DFT results

trigonal HfNbAlC (P-3m1), -1.5% uniaxial strain along [0001] by GGA-PBE -> volume 15.6 Å³/atom
rhombohedral CoNiGe4 (R-3m) by DFT-LDA -> formation energy -0.26 eV/atom
rhombohedral AgLiNb2O6 (R3) by MACE-MPA-0+D3(BJ) (machine-learned potential) -> formation energy -2.29 eV/atom
rhombohedral InBPSb (R3m), at 3 GPa by GGA-PBEsol -> elastic constant C13 47.67 GPa, elastic constant C33 206.3 GPa, elastic constant C44 36.13 GPa, Poisson's ratio (Hill average) 0.277, longitudinal speed of sound in a polycrystal 5.250 km/s, transverse speed of sound in a polycrystal 2.915 km/s
K2Na3F5 (I4/mmm) by GGA-PBEsol -> formation energy -2.66 eV/atom
MgAgSb (F-43m), -1.2% biaxial strain in the (001) plane by GGA-PBEsol (remark: without LO-TO splitting) -> highest zone-center phonon 187 cm-1
marcasite-type RuSb2, -2.4% biaxial strain in the (001) plane by SCAN -> calculated band gap 0.00 eV [lab value: unstrained RuSb2 (marcasite, Pnnm): band gap = 0.29 eV (single crystal, electrical resistivity)]
NaCl-type LaTe by DFT-LDA -> elastic constant C44 7.56 GPa, Poisson's ratio (Hill average) 0.338